Compound  Symmetry  System  Method  Remark  Cell volume per atom [Å3/atom]  experiment
perovskite CsCaCl3  -  (110)-plane biaxial strain: -3%  PET-MAD-S 1.6+D3(BJ) (machine-learned potential)  -  29.8  -
SbGa2BN4  Cm, no. 8  under 5 GPa pressure  PBEsol  -  10.6  -
YbPd2Pb2  I4/mmm, no. 139  under 3 GPa pressure  r2SCAN  -  23.8  -
CaAl2ZrSe6  I-42m, no. 121  -  PBE  -  22.8  -
ordered Sn0.25Si0.75C  P3m1, no. 156  -  PET-OMAD-S (machine-learned potential)  -  11.7  -
W2Se3Te  P3m1  P3m1 order with 20% unlike pairs  PBE+D3(BJ)  -  20.9  -
GeSi2  I-4m2, no. 119  -  PBE  -  21.4  -
As2Se3  C2/m, no. 12  -  PBE+D3(BJ)  -  22.9  volume = 23.13 Å³/atom (diffraction)
NbSiC2  P6_3mc, no. 186  -  PBE  -  12.4  -
SnGe5N8  I-4  -  PBEsol  -  11.9  -
ZrSiC2  P6_3mc, no. 186  -  PBEsol  -  13.1  -
GeTi3O8  P312  -4.5% uniaxial strain along [0001]  GFN1-xTB (tight binding)  -  20.4  -
OsRuB4  Pmm2  -1% biaxial strain in the (001) plane  MACE-MPA-0 (machine-learned potential)  -  8.8  -
Ba2SrPbHf4O12  I4/mmm  -1.6% uniaxial strain along [100]  r2SCAN  -  14.1  -
Pb2HfNbO6  P4mm, no. 99  under 10 GPa pressure  SevenNet-0 (machine-learned potential)  -  13.4  -
ordered W0.5Mo0.5O3  Fm-3m, no. 225  uniaxially strained by +0.5% along [111]  PET-OMat-S (machine-learned potential)  -  14.1  -
ZrSn3S8  R-3m, no. 166  -  PET-OMat-S (machine-learned potential)  -  24.3  -
Pb2Si4C3Ge3  P3m1, no. 156  -  PET-OMAD-S (machine-learned potential)  -  18.2  -
InB3N4  Imm2, no. 44  -  rVV10  -  11.3  -
LiW2O4  Fd-3m, no. 227  under 3 GPa pressure  PBEsol  -  10.1  -
YInF6  P4/mmm  +1.5% biaxial strain in the (110) plane  PBEsol  -  19.4  -
Sn5SiGe6  P31m, no. 157  -  GFN1-xTB (tight binding)  -  27.2  -
CoNi3SiGe3  Pm, no. 6  -  MACE-MPA-0 (machine-learned potential)  -  13.1  -
S  C2/m, no. 12  -  PBE+D3(BJ)  -  17.1  S (Fddd): volume = 26.15 Å³/atom (293 K, diffraction)
Bi2RuTiO6  Pmm2  -  PET-OMat-S (machine-learned potential)  -  13.2  -
Pb2RuTaO6  P4/mmm  -1% uniaxial strain along [001]  PBEsol  -  12.7  -
body-centered tetragonal Sn  I4/mmm, no. 139  -  PBE  -  27.9  volume = 29.51 Å³/atom (diffraction)
ordered Sn0.5Ge0.5  F-43m, no. 216  under 2 GPa pressure  MACE-MPA-0 (machine-learned potential)  -  27.6  -
In2BAs3  P3m1  +3% biaxial strain in the (0001) plane  PET-OMAD-S (machine-learned potential)  -  24.2  -
Sc2AlN3  P-3m1  -  PET-MAD-S 1.6 (machine-learned potential)  -  10.3  -
TaNbCN  P3m1, no. 156  uniaxially strained by -2.4% along [0001]  PBEsol  -  10.8  -
Fe9Pt2Ni  P4/mmm  -  EAM (force field)  doubtful: it relaxed to a cell whose proportions differ from the given one's by over 8%  11.5  -